Simulation summary

smithsonite (ZnCO3) (space group R-3c) by optB86b-vdW -> elastic constant C33 153 GPa, elastic constant C44 42.7 GPa, elastic constant C66 69.8 GPa
LiGaS2 (lithium thiogallate) (space group Pna21, #33) by r²SCAN -> volume 20.1 Å³ per atom; vs expt.: volume 19.90 Å³/atom (diffraction)
trirutile nickel tantalate, on the r2SCAN+U structure by r2SCAN+U with independent particles and HSE06's gap, where absorption reaches 1 per μm (remark: by direct transitions alone, 0.24 eV above the indirect gap) -> calculated optical gap 4.66 eV
h-yttrium indium oxide by B3LYP -> lattice constant a 6.336 Å, lattice constant c 12.353 Å; vs expt.: a = 6.273, c = 12.256 Å (powder X-ray diffraction)